DFT results

titanium iridium oxide (TiIrO4) (space group Cmmm), (100) face, 12.8-Å-thick slab by PBEsol => density of states within about 0.2 eV of the Fermi energy 0.475 states/eV per atom
Cu (space group Fm-3m) by PBEsol => lattice parameter along the a axis 3.557 angstrom; vs experimental value: a = 3.61 Å (fcc, 298 K)
ordered LiCl0.5Br0.5(110) (space group P4/mmm), 21.4-Å-thick slab by MACE-MPA-0 (machine-learned potential) => γ_surf 0.12 J m-2
cubic NbC by PET-OMat-S (machine-learned potential) => E_form -0.52 eV/atom; vs experimental value: formation enthalpy -140.6 kJ/mol, or -0.72852 eV/atom (298.15 K)
FeB-type NiY(010) (space group Pnma), 4.1-Å-thick slab by revPBE (remark: doubtful) => density of states within about 0.2 eV of the Fermi energy 0.507 states/eV per atom
ordered Sc0.75In0.25N (space group Pmmm) by r²SCAN => lattice parameter along the a axis 3.219 angstrom, unit cell dimension b 4.560 angstrom, lattice parameter c 12.85 angstrom
rubidium indium sulfide (RbInS2) (space group I4/mcm), V_S^{0}, 32-atom supercell, elemental reference states by r2SCAN+D3(BJ) => energy of formation 2.98 eV
Hf2SSeTe2 (space group Cm), As_S (site 2 of 2), sublattice concentration 1/4 by PBE+D3(BJ) => ΔE_sub 2.09 eV
K2ClBr (space group R-3m), (11-20) surface, 9.0 Å film by HSE06@PBE => theoretical minimum vertical band gap 5.225 eV
yttrium scandium indium nitride (YSc2InN4) (space group C2/m), (010) face, 6.6-Å-thick slab by PBEsol => ionization potential (IP) 3.96 eV
zinc blende ZnSe(110), 8.0-Å-thick slab by PBEsol => conduction band minimum below the vacuum level 3.79 eV; vs experimental value: electron affinity 4.12 eV ((110) face, photoemission ionisation energy minus band gap)
scandium aluminum nitride (ScAl2N3) (space group P63mc), Fe_Sc, sublattice concentration 1/6 by r²SCAN (remark: doubtful: it includes the strain energy of another functional's geometry) => ΔE_sub 3.32 eV
MoWSSe3 (space group P3m1), S_W^{0}, 24-atom host supercell by PBE+D3(BJ) (remark: doubtful) => net μ_spin per cell 0.488 μB, maximum spin magnetic moment on a single atom 0.063 μB
delafossite CoPdO2(11-20) (space group R-3m), 5.7-Å-thick slab by PBE => mean nearest-neighbour distance 1.892 angstrom, slab thickness between the outermost nuclei 4.258 angstrom, shortest interatomic contact 1.842 angstrom
C3Si (space group P-4m2), V_C^{0} (next to 2 C and 2 Si), 32-atom simulation cell, +1% equibiaxial strain parallel to (001) by HSE06 (remark: doubtful) => net μ_spin per cell 0.000 μB
ordered GaP0.2As0.8(11-20) (space group R3m), 4.0-Å-thick slab by LDA => theoretical minimum vertical band gap 1.859 eV; vs experimental value: bulk GaP0.2As0.8 (alloy, F-43m): band gap 1.65 eV (300 K, direct, electroreflectance)